compound, symmetry, theory, volume per atom [Å3/atom], experiment
Ti2Re, "I4/mmm, no. 139", r²SCAN, 16.0, -
FeO(OH), "R3m, no. 160", r2SCAN+rVV10, 9.2, FeO(OH) (Cmc21): volume = 9.32 Å³/atom (diffraction)
K2MgH2F2, "I4/mmm, no. 139", r²SCAN, 14.5, -
Sc3MgC, Pm-3m, r²SCAN, 19.6, -
Ca5Sm2Rh, "C2/m, no. 12", GGA-PBEsol, 35.8, -
PdGeO4, "P2/m, no. 10", r²SCAN, 10.0, -
Sr3Lu4O9, "R32, no. 155", r2SCAN0, 15.2, -
Cs2Ni2Mo3O12, "P2_13, no. 198", r2SCAN+U, 16.5, -
MgScCrS4, "Imma, no. 74", r²SCAN, 20.2, -
MgTi2N3, "C2/m, no. 12", GGA-PBEsol, 9.4, -
CoTa2O6, P42/mnm, r2SCAN+U, 11.5, volume = 11.43 Å³/atom (diffraction)
SrLaNi2O6, Fm-3m, r2SCANh, 10.9, -
LiHg2, P6222, r²SCAN, 20.9, -
TaWSi4, "F222, no. 22", r2SCANh, 14.0, -
La3Ni2O7, "P2_1/m, no. 11", r2SCAN+U, 12.7, La3Ni2O7 (Cmcm): volume = 12.56 Å³/atom (diffraction)
Li18ZnNi3Mn4(CO3)8F18, P-1, r²SCAN, 8.9, -